[GGA-PBEsol] Ga4Pb (I4/m): computed band gap Eg = 0.00 eV
[rev-vdW-DF2] HfRuRhGa (F-43m), +3% biaxial strain in the (001) plane: V/N = 15.7 A^3/atom
[optB88-vdW] NiPt3Al8 (Pm-3m): V/N = 17.3 A^3/atom
[r²SCAN] TiSn (P6_3/mmc): softest optical mode frequency at q = 0 (negative if unstable) = 121.4 cm⁻¹
[HSE] TiTa4Mo (C2/m), -0.75% uniaxial strain along [100]: average DOS within approximately ±0.2 eV of the Fermi level = 0.908 states/eV per atom, strain energy = 0.638 meV atom⁻¹, uniaxial normal stress (compression negative) = -1.560 GPa
[r²SCAN] VNbMoP3 (R3), -0.8% biaxial strain in the (0001) plane: average DOS within approximately ±0.2 eV of the Fermi level = 0.492 states/eV per atom, strain energy = 1.744 meV atom⁻¹, direction-averaged in-plane stress σip (positive for tension) = -2.271 GPa
[r²SCAN] isokite (CaMgPO4F), +3.38% shear strain between [100] and [010]: average nearest-neighbor distance ⟨dNN⟩ = 1.713 Å, shortest center-to-vertex distance in the Mg coordination polyhedron = 1.880 Å, distance from Mg to its farthest first-shell neighbor = 2.131 Å
[HSE] pseudocubic Si3P4 (P-43m): computed band gap Eg = 1.06 eV
[SCAN+rVV10] TaV2 Laves phase (Fd-3m), -1.6% biaxial strain in the (111) plane: V/N = 14.5 A^3/atom [measured: unstrained TaV2 (Fd-3m): volume = 15.29 Å³/atom (diffraction)]
[PET-OMAD-S (machine-learned potential)] RuPt2Al4 (R-3m), +2% uniaxial strain along [0001] (remark: without LO-TO splitting): highest-frequency Γ mode without LO–TO splitting = 344 cm⁻¹
[MACE-MPA-0 (machine-learned potential)] WPtCd (P4/nmm): shear modulus (VRH average) = 29.96 GPa, isotropic Young's modulus in the Voigt–Reuss–Hill (VRH) scheme = 83.91 GPa, elastic constant C11 = 273.5 GPa, elastic constant C12 = 111.4 GPa, elastic constant C13 = 92.92 GPa, elastic constant C33 = 168.6 GPa
[PBEsol+SOC] NbCo2 (Fd-3m): average DOS within approximately ±0.4 eV of the Fermi level = 1.524 states/eV per atom
[M06-SX] calcium tungstate (I4_1/amd) (remark: doubtful: it includes the strain energy of another functional's geometry): energy relative to the I41/a phase = 59.48 meV atom⁻¹
[r2SCAN+D3(BJ)] Ca3Mg (P-6m2) (remark: doubtful): average electron speed at the Fermi level = 3.240 10⁵ m/s
[LAK] ordered AgInSe1.5S0.5 (Pm), +1% uniaxial strain along [010]: average DOS within approximately ±0.2 eV of the Fermi level = 0.033 states/eV per atom
[PET-OMat-S (machine-learned potential)] HfTa2V3C3 (P3m1): bulk elastic modulus = 201 GPa
[GGA-PBEsol] MnIr3 (P4/mmm) (remark: not the ground state): ρ = 19.53 g cm⁻³, average nearest-neighbor distance ⟨dNN⟩ = 2.666 Å, lattice parameter a = 3.771 Å, cell length c = 3.776 Å, mean Mn-site bond distance (CN = 12) = 2.668 Å
[GGA-PBEsol] TaCu3 (P-6m2): average DOS within approximately ±0.2 eV of the Fermi level = 0.509 states/eV per atom, average electron speed at the Fermi level = 5.518 10⁵ m/s, shear modulus (VRH average) = 40.19 GPa, isotropic Young's modulus in the Voigt–Reuss–Hill (VRH) scheme = 111.3 GPa, elastic constant C11 = 205.6 GPa, elastic constant C12 = 164.3 GPa
[r²SCAN] ZnAlPO (Pca21): ΔEf = -1.23 eV per atom
[r2SCAN+SOC] Zr3CuAu2Ga3Sn3 (P-1), -3% biaxial strain in the (010) plane, other dimensions held: average DOS within approximately ±0.4 eV of the Fermi level = 0.360 states/eV per atom
[HSE] ordered Ga0.5Al0.5As0.5Sb0.5 (Pmm2): computed smallest direct gap = 1.006 eV
[MS2] lithium indium diselenide (I4_1/amd) (remark: doubtful): orientationally averaged effective hole mass (harmonic average) = 0.562 m_e
[RPA@r2SCAN] NaIrSe2 (P-3m1): ΔEf = -0.73 eV per atom
[r²SCAN] Hf3Ru2Au (P4/mmm): average DOS within approximately ±0.2 eV of the Fermi level = 0.442 states/eV per atom